C32H28F6N8O4Zn (P-1), Cl on F's site, site 2i at 0.5 1.0 0.66, in equilibrium with the phases into which the crystal would decompose; r2SCAN+rVV10 with HSE06 band edges; defect formation energy with EF halfway between the VBM and CBM 0.68 eV
Sb (01-12)/monolayer ZrS3; r2SCAN+rVV10; interlayer distance 3.389 Å; vacuum level shift on adding the 2D layer 0.587 eV
intermetallic SrAu2ZnIn (I-4m2, No. 119), recoil-free γ-ray resonance absorption by gold-197; r2SCAN; quadrupolar splitting for Au -1.76 mm/s; Vzz(Au) -15.4 ×10²¹ V/m²; EFG asymmetry parameter η at the Au site 0.69
lanthanum rhenium chloride (La6ReCl10) (P1, No. 1); r2SCAN+rVV10; electron occupation of the 5d subshell per lanthanum atom 1.7; lanthanum 5d band centre (filled states only, valence band top at zero) -3.23 eV; electron occupation of the 4f subshell per lanthanum atom 0.2; lanthanum 4f band centre (filled states only, valence band top at zero) -2.63 eV; electron occupation of the 5d subshell per rhenium atom 6.0; rhenium 5d band centre (filled states only, valence band top at zero) -1.51 eV
Li7UO6 (R3); r2SCAN+U; rms vibrational amplitude of lithium along a single axis at T = 0 K 0.082 Å; rms vibrational amplitude of uranium along a single axis at T = 0 K 0.026 Å; rms vibrational amplitude of oxygen along a single axis at T = 0 K 0.058 Å
cadmium zinc oxide (CdZn3O4) (Pmn21, No. 31), F-on-O substitution, site 2a at 0 0.8 0.13, in the growth that favours it most; r2SCAN with HSE06 band edges (remark: further charges may be stable); charge-state 0 formation energy (EF at the VB maximum) 0.35 eV
Ag3HfF7 (Cm), Sc on Hf's site, in the growth that favours it most; r2SCAN with HSE06 band edges (remark: further charges may be stable; Its formation energy is below zero at every Fermi level, so either the crystal takes up this defect in bulk, or a competing phase that would limit it isn't listed); defect formation energy with EF halfway between the VBM and CBM -0.22 eV
Ca3BN3 (P4/mmm); HSE06+SOC; Sa (undoped, 600 K) -5 μV K⁻¹; intrinsic Seebeck coefficient along the c axis at 600 K -1202 μV K⁻¹
intermetallic SrIrPdIn2 (P4/nmm, No. 129); r2SCAN; Vzz(Ir) -8.33 ×10²¹ V/m²; EFG asymmetry parameter η at the Ir site 0.00
Cd2Ge2AsP3 (C2, No. 5); r2SCAN; rms vibrational amplitude of cadmium along a single axis at T = 0 K 0.044 Å; rms vibrational amplitude of germanium along a single axis at T = 0 K 0.041 Å; rms vibrational amplitude of arsenic along a single axis at T = 0 K 0.041 Å; rms vibrational amplitude of phosphorus along a single axis at T = 0 K 0.049 Å
intermetallic Zr3Ni2IrZn3 (P-62m, No. 189); r2SCAN; Vzz(Ir) 23.8 ×10²¹ V/m²; EFG asymmetry parameter η at the Ir site 0.00; Ir NQCC (absolute value) 469 MHz; highest nuclear quadrupole resonance frequency of iridium 234 MHz
copper indium telluride (CuInTe2) (I-42d, No. 122), on the r2SCAN+rVV10 structure; G0W0@r2SCAN, plus r2SCAN's shift by spin-orbit coupling; calculated band gap 0.78 eV [measured: band gap 0.95 eV]